Co₃Ni₄Pt [P4/mmm], (100) face; DFT-LDA; E_vac − E_F 5.23 eV
Mn₂CoNi₂Si [C2/m]; r²SCAN; bulk modulus B 157 GPa
Ti₂Co₃CuGa₂ [Pn3̄m], double counting: fixed, bands: pbesol, kelvin: 600; PBEsol+DMFT at 600 K with a fixed double counting, paramagnetic; band gap of the paramagnetic state from DMFT 0.0 eV; ratio of the DMFT effective mass to the band mass 1.69; Sommerfeld parameter γ per f.u. in dynamical mean-field theory (DMFT) 31.9 mJ/(mol K²); largest long-lived local moment of the paramagnet along a single axis from dynamical mean-field theory 0.38 Bohr magnetons; largest equal-time local moment along one axis in DMFT 1.59 Bohr magnetons
SrZn₂O₃ [Immm]; HSE; computed direct gap E_g^dir 3.63 eV
W₂RuC [P6₃/mmc]; r²SCAN; formation energy per atom 0.10 eV/atom
Fe₆CoPt [Pm3̄], double counting: fixed, bands: r2scan, kelvin: 600; r²SCAN+DMFT at 600 K with a fixed double counting; magnetic-ion character at the poorer band edge in DMFT, set to 0 if gapless or if a wide band determines the gap 0.00 %; average long-lived magnetic moment of the Fe atoms from DMFT 1.96 Bohr magnetons
TmB12C2 [Immm], (031) surface; r²SCAN; surface energy γ 1.91 J m⁻²
Cu₂NiSiO₆ [R3]; r²SCAN+U; bulk modulus B 214 GPa
In₂S₃ [R3m]; r²SCAN+rVV10; total magnetic moment per atom 0.00 Bohr magnetons per atom
CoWN₂ [P6₃/mmc]; r²SCAN; largest atom-resolved magnetic moment 2.27 Bohr magnetons; saturation magnetization 0.00 T; absolute spin polarisation at the Fermi level 0.00 %; magnetic energy difference ΔE = E_other − E_FM (lowest-energy other order) -71.1 meV per magnetic atom
Fe₆CoRhPt [P3̄m1]; r²SCAN; mass per unit volume 10.09 g/cm3; formation energy with respect to competing phases 27 meV atom⁻¹; cohesion energy 5.05 eV/atom; D(E_F) 0.46 per eV per atom
Mn₂SiO₄ [I4̄2d]; r²SCAN; volume per atom 12.2 Å³ per atom [expt.: Mn2SiO4 (Pnma): volume 11.62 Å³/atom (diffraction)]
Co₃Ge [Immm]; r²SCAN; volume per atom 11.5 Å³ per atom
MnMoF₅ [P1]; r²SCAN+U; total magnetic moment per atom 0.00 Bohr magnetons per atom
Mg3MnO4 [Pm-3m]; r²SCAN+U; mass per unit volume 4.05 g/cm3; formation energy with respect to competing phases 31 meV atom⁻¹
Cu₃Mo₂O₉ [P1̄]; r²SCAN+U; volume per atom 13.4 Å³ per atom [expt.: Cu3Mo2O9 (Pna21): volume 13.74 Å³/atom (diffraction)]
Ca2AlOsO6 [P21/c], (11-2) surface; r²SCAN; surface energy γ 1.68 J m⁻²
Zr₃OsB₄ [Pmmm]; r²SCAN; formation energy per atom -0.91 eV/atom
Mn3N4 [P-3m1]; r²SCAN+rVV10; elastic shear modulus 37 GPa; Young's modulus 97 GPa
TiMn₃Si₈B₄₈ [P1]; r²SCAN; formation energy per atom -0.09 eV/atom
BaTi₂Te₄ [P2/m], (010) face; r²SCAN+rVV10; surface energy γ 0.45 J m⁻²
ThUTc₄ [F4̄3m]; r²SCAN; largest atom-resolved magnetic moment 1.83 Bohr magnetons; saturation magnetization 0.03 T; absolute spin polarisation at the Fermi level 32 %; magnetic energy difference ΔE = E_other − E_FM (lowest-energy other order) 13 meV per magnetic atom
PdTl [P2₁3], (100) face; r²SCAN; E_vac − E_F 4.04 eV
MgB₄O₇ [Ama2]; r²SCAN+rVV10; bulk modulus B 210 GPa